1. cubic CsPbBr<sub>3</sub> (Pm-3m, No. 221): GW (G0W0@PBE) computed smallest direct gap 2.734 eV
2. monoclinic Sc<sub>2</sub>AlGaO<sub>6</sub> (Cm, No. 8): MACE-MPA-0 (machine-learned potential) (remark: without LO-TO splitting) highest zone-center phonon 737 cm-1
3. monoclinic InGa<sub>2</sub>AsSb<sub>2</sub> (Cm, No. 8), uniaxial [100] strain of +1.6%: DFT-PBEsol longest distance from Sb to its first shell of neighbours 2.832 Å, mean transverse strain -0.355 %
4. cubic TlCl (Fm-3m, No. 225): DFT (r2SCAN) volume 33.3 Å³/atom [measured: TlCl (Pm-3m): volume 29.68 Å³/atom (diffraction)]